DFT results

Crystal  Space group  Case  experiment  Functional  Remark  Result
L12 AuCu3  -  -  -  PBEsol  -  lowest q = 0 optical phonon frequency ν_opt (minus sign if imaginary) 125.5 cm⁻¹
hexagonal Ir2N  No. 194  -  -  PET-MAD-S 1.6 (machine-learned potential)  -  lowest q = 0 optical phonon frequency ν_opt (minus sign if imaginary) -52.81 cm⁻¹
orthorhombic SiC  No. 51  -  -  GFN1-xTB (tight binding)  doubtful: it relaxed to a cell whose proportions differ from the given one's by over 8%  lowest q = 0 optical phonon frequency ν_opt (minus sign if imaginary) 165.8 cm⁻¹
Co2RuSi  Fm-3m  on the lattice of Co2MnSi  -  PET-OMat-S (machine-learned potential)  -  lowest q = 0 optical phonon frequency ν_opt (minus sign if imaginary) 176.9 cm⁻¹
orthorhombic CO2  No. 20  -  CO2 (cubic): refractive index 1.4 (at 589 nm, solid CO2)  PBEsol  -  lowest q = 0 optical phonon frequency ν_opt (minus sign if imaginary) -112.5 cm⁻¹; ⟨ε∞⟩ 3.241; isotropically averaged refractive index n(λ → ∞) 1.800
rhombohedral TiTaC2  No. 166  -  -  r²SCAN  -  lowest q = 0 optical phonon frequency ν_opt (minus sign if imaginary) 180.7 cm⁻¹
Ti3AlSi  Pm-3m  -  -  PET-MAD-S 1.6 (machine-learned potential)  -  lowest q = 0 optical phonon frequency ν_opt (minus sign if imaginary) -54.05 cm⁻¹
LiCoAl2  Fm-3m  -  -  MACE-MPA-0 (machine-learned potential)  -  lowest q = 0 optical phonon frequency ν_opt (minus sign if imaginary) 172.7 cm⁻¹
rhombohedral ZnGeN2  No. 160  -  -  PBEsol  -  lowest q = 0 optical phonon frequency ν_opt (minus sign if imaginary) 113.7 cm⁻¹
tetragonal BaTiO3  -  -2% uniaxial strain along [001]  unstrained BaTiO3 (P4mm): electronic permittivity 5.76 (square of refractive index), refractive index 2.4 (average index); unstrained BaTiO3 (tetragonal, P4mm): size of the birefringence 0.072 (single crystal, at 546.1 nm)  PBE  -  lowest q = 0 optical phonon frequency ν_opt (minus sign if imaginary) -167.1 cm⁻¹; ⟨ε∞⟩ 5.983; isotropically averaged refractive index n(λ → ∞) 2.446; birefringence Δn (ne − no) -0.197
tetragonal SrLaGaO4  No. 107  +1% uniaxial strain along [110]  unstrained SrLaGaO4 (tetragonal, I4/mmm): electronic permittivity 4.54 (along a, infrared reflectance); unstrained SrLaGaO4 (alloy, I4/mmm): refractive index 2.0189 (in the basal plane, ellipsometry at 488 nm)  PBEsol  -  lowest q = 0 optical phonon frequency ν_opt (minus sign if imaginary) 85.60 cm⁻¹; ⟨ε∞⟩ 4.526; isotropically averaged refractive index n(λ → ∞) 2.127
cubic NaLaAlTaO6  No. 216  -  -  CHGNet 0.3.0 (machine-learned potential)  -  lowest q = 0 optical phonon frequency ν_opt (minus sign if imaginary) -188.4 cm⁻¹
orthorhombic AuIn8Sb  No. 21  -  -  SevenNet-l3i5 (machine-learned potential)  -  lowest q = 0 optical phonon frequency ν_opt (minus sign if imaginary) 22.18 cm⁻¹
tetragonal CuAgCl2  No. 115  at 3 GPa  -  PBEsol  -  lowest q = 0 optical phonon frequency ν_opt (minus sign if imaginary) 13.55 cm⁻¹
trigonal Cu2InGaO4  No. 164  +2.4% biaxial strain in the (0001) plane  -  MACE-MPA-0+D3(BJ) (machine-learned potential)  -  lowest q = 0 optical phonon frequency ν_opt (minus sign if imaginary) 38.87 cm⁻¹
TiYSc2O6  R32  -  -  SevenNet-l3i5+D3(BJ) (machine-learned potential)  -  lowest q = 0 optical phonon frequency ν_opt (minus sign if imaginary) -220.5 cm⁻¹